Computed values

compound	space group	method	remark	calculated band gap [eV]	measured
Sc₂Ti₂O₇	Fd3̄m	hybrid DFT (HSE06)	-	4.0	-
CuCrZrSe4	P4122	DFT (r2SCAN)	-	0.2	-
NiCrO₄	P2/c	hybrid DFT (HSE06)	-	1.8	-
FeNbTe3	P21/m	hybrid DFT (HSE06)	-	0.3	-
V2SiO4	Fd-3m	hybrid DFT (HSE06)	-	3.1	-
Ge₃Te₄	P3̄m1	r²SCAN+rVV10	-	0.0	-
Ba₂CeTa₂N₆	I4/mmm	DFT (r2SCAN)	-	1.1	-
BaPtI₆	R3̄	hybrid DFT (HSE06)	-	1.7	-
BaCaTe₄	P4/nbm	hybrid DFT (HSE06)	-	0.8	-
KEr₂CuSe₄	Cmcm	hybrid DFT (HSE06)	4f levels left out	1.8	-
Ca₂FePdO₆	P2₁/c	hybrid DFT (HSE06)	-	0.2	-
CuGaGeS₄	I4̄	hybrid DFT (HSE06)	-	2.8	-
hexagonal La2O3	P-3m1	hybrid DFT (HSE06)	-	5.3	band gap = 5.5 eV (optical edge)
Bi3SbO7	P-1	r²SCANh	-	3.6	band gap = 2.71 eV (powder, UV-vis diffuse reflectance)
LaIn₂Bi₂	Cmcm	r²SCAN+rVV10	-	0.0	-
Li₃PaS₄	P2/c	DD-r²SCANH with spin-orbit coupling	-	3.1	-